1. SnP (P-3m1, No. 164): r²SCAN electronic density of states near the Fermi level (within about 0.2 eV) 0.177 states/eV per atom, average band velocity magnitude at EF 4.919 10⁵ m/s
2. CoPtFeMn (P4mm, No. 99), [001] axis strained uniaxially by -4.5%: PBE electronic density of states near the Fermi level (within about 0.2 eV) 0.669 states/eV per atom, spin polarisation in the vicinity of the Fermi level -56.34 %, largest local magnetic moment (spin contribution) 3.547 μB
3. Fe2PtPd (P4/mmm), -2% biaxial strain in the (100) plane: PBEsol electronic density of states near the Fermi level (within about 0.2 eV) 0.624 states/eV per atom, average band velocity magnitude at EF 4.233 10⁵ m/s, spin polarisation in the vicinity of the Fermi level -51.48 %, largest local magnetic moment (spin contribution) 2.901 μB, strain energy Es 11.16 meV/atom, average of the two in-plane principal stresses (tension taken as positive) -6.548 GPa
4. AlBNSb (P3m1), on the lattice of AlBNAs: rev-vdW-DF2 electronic density of states near the Fermi level (within about 0.2 eV) 0.297 states/eV per atom
5. NiIrMn6N2 (P4/mmm, No. 123), at 2.5 GPa: PBE electronic density of states near the Fermi level (within about 0.2 eV) 1.139 states/eV per atom
6. MnCoPdNi (Pmm2), +2% biaxial strain in the (010) plane: WC electronic density of states near the Fermi level (within about 0.2 eV) 0.855 states/eV per atom, average band velocity magnitude at EF 2.585 10⁵ m/s, spin polarisation in the vicinity of the Fermi level -46.46 %, largest local magnetic moment (spin contribution) 3.300 μB
7. Ge2SiC (P3m1), at 1 GPa: rev-vdW-DF2 electronic density of states near the Fermi level (within about 0.2 eV) 0.423 states/eV per atom, average band velocity magnitude at EF 6.178 10⁵ m/s
8. AlAgCo (P3m1, No. 156): PBEsol electronic density of states near the Fermi level (within about 0.2 eV) 0.772 states/eV per atom, average band velocity magnitude at EF 3.107 10⁵ m/s, spin polarisation in the vicinity of the Fermi level -44.37 %, largest local magnetic moment (spin contribution) 1.034 μB
9. SbTaAs2Cl2 (P3m1, No. 156): PBE+D3(BJ) electronic density of states near the Fermi level (within about 0.2 eV) 0.777 states/eV per atom
10. L12 PdNi3: LDA electronic density of states near the Fermi level (within about 0.2 eV) 1.625 states/eV per atom, spin polarisation in the vicinity of the Fermi level -75.75 %, largest local magnetic moment (spin contribution) 0.647 μB
11. Al2Mg2Ba (Cm, No. 8): PBEsol electronic density of states near the Fermi level (within about 0.2 eV) 0.534 states/eV per atom
12. WMoIrCoCu4 (Amm2), -0.5% biaxial strain in the (001) plane: PBEsol electronic density of states near the Fermi level (within about 0.2 eV) 0.968 states/eV per atom, strain energy Es 0.657 meV/atom, average of the two in-plane principal stresses (tension taken as positive) -1.556 GPa
13. AlZn3PAs2 (P-6m2, No. 187): PBEsol electronic density of states near the Fermi level (within about 0.2 eV) 0.348 states/eV per atom
14. cubic perovskite Rh3YB: PBEsol electronic density of states near the Fermi level (within about 0.2 eV) 0.683 states/eV per atom
15. InCo2Sb (P21, No. 4), [001] axis strained uniaxially by -0.75%: r²SCAN (remark: doubtful: the average over energy may be far from the value at the Fermi level itself, and can even change the other way) electronic density of states near the Fermi level (within about 0.2 eV) 0.563 states/eV per atom
16. MnP-type NiSi, [001] axis strained uniaxially by -2%: PBE electronic density of states near the Fermi level (within about 0.2 eV) 0.265 states/eV per atom, strain energy Es 2.192 meV/atom, uniaxial stress (tension positive) -2.875 GPa
17. Fe5Co4Mn (P4/mmm): PBEsol electronic density of states near the Fermi level (within about 0.2 eV) 0.808 states/eV per atom, spin polarisation in the vicinity of the Fermi level -5.55 %, largest local magnetic moment (spin contribution) 2.818 μB
18. InSbSeTe2 (Imm2, No. 44), (001) in-plane biaxial strain of +2.4%: LAK electronic density of states near the Fermi level (within about 0.2 eV) 0.412 states/eV per atom
19. AlNbTiC (P-6m2, No. 187), (0001) in-plane biaxial strain of +0.5%: PBE electronic density of states near the Fermi level (within about 0.2 eV) 0.348 states/eV per atom
20. TaNbN2 (P3m1): rev-vdW-DF2 electronic density of states near the Fermi level (within about 0.2 eV) 0.249 states/eV per atom, average band velocity magnitude at EF 3.270 10⁵ m/s
21. Tc2ThSi2 (I4/mmm, No. 139), (001) in-plane biaxial strain of -0.8%: r²SCAN electronic density of states near the Fermi level (within about 0.2 eV) 0.901 states/eV per atom, strain energy Es 1.073 meV/atom, average of the two in-plane principal stresses (tension taken as positive) -0.709 GPa
22. YMoSe3 (P3m1), +3.6% biaxial strain in the (0001) plane, other dimensions held: r²SCAN electronic density of states near the Fermi level (within about 0.2 eV) 0.333 states/eV per atom, spin polarisation in the vicinity of the Fermi level -12.67 %, largest local magnetic moment (spin contribution) 1.947 μB
23. Ga4AsSb3 (P-43m, No. 215): PBE+D3(BJ) (remark: doubtful) electronic density of states near the Fermi level (within about 0.2 eV) 0.021 states/eV per atom
24. Ge2V2Te5 (P-3m1, No. 164), (0001) in-plane biaxial strain of -1%: rVV10 electronic density of states near the Fermi level (within about 0.2 eV) 0.857 states/eV per atom, spin polarisation in the vicinity of the Fermi level 95.16 %, largest local magnetic moment (spin contribution) 2.015 μB, strain energy Es 1.427 meV/atom, average of the two in-plane principal stresses (tension taken as positive) -0.687 GPa
25. NbSSe (R3m, No. 160): PBE+D3(BJ) electronic density of states near the Fermi level (within about 0.2 eV) 0.854 states/eV per atom, average band velocity magnitude at EF 2.474 10⁵ m/s
26. Cu5FBr4 (I4/mmm): PBEsol electronic density of states near the Fermi level (within about 0.2 eV) 0.093 states/eV per atom
27. GaIn3Ag3Au (Amm2, No. 38), (010) in-plane biaxial strain of -2%: PW91 electronic density of states near the Fermi level (within about 0.2 eV) 0.336 states/eV per atom
28. Hf2YKTe6 (Amm2, No. 38): SCAN electronic density of states near the Fermi level (within about 0.2 eV) 0.138 states/eV per atom
29. Mo3LiS6 (P-3m1, No. 164), at 4.5 GPa: PBE electronic density of states near the Fermi level (within about 0.2 eV) 0.528 states/eV per atom
30. WZrN (P4/nmm, No. 129): PBEsol electronic density of states near the Fermi level (within about 0.2 eV) 0.878 states/eV per atom, Drude plasma energy ħω_p averaged over directions 4.085 eV, in-plane Drude plasma frequency 4.480 eV, bare c-axis plasma frequency ωp,c 3.149 eV, product of resistivity and electron mean free path, averaged over directions 9.930 10⁻¹⁶ Ω m², in-plane ρλ product 8.591 10⁻¹⁶ Ω m²
31. Ir: PBE electronic density of states near the Fermi level (within about 0.2 eV) 0.961 states/eV per atom, average band velocity magnitude at EF 7.591 10⁵ m/s, VRH shear modulus G 224.5 GPa, Young's modulus E in the Hill approximation 554.7 GPa, stiffness matrix element C11 589.5 GPa, stiffness matrix element C12 229.0 GPa; vs measured: shear modulus = 210 GPa (fcc, 293 K), Young's modulus = 517 GPa (fcc, 293 K, static), C11 = 580 GPa (fcc, 298 K), C12 = 242 GPa (single crystal, 300 K)
32. NbHf2Sc (Pmm2, No. 25), +1.5% (001) biaxial strain, out-of-plane dimension fixed: optB88-vdW electronic density of states near the Fermi level (within about 0.2 eV) 0.963 states/eV per atom, average band velocity magnitude at EF 2.845 10⁵ m/s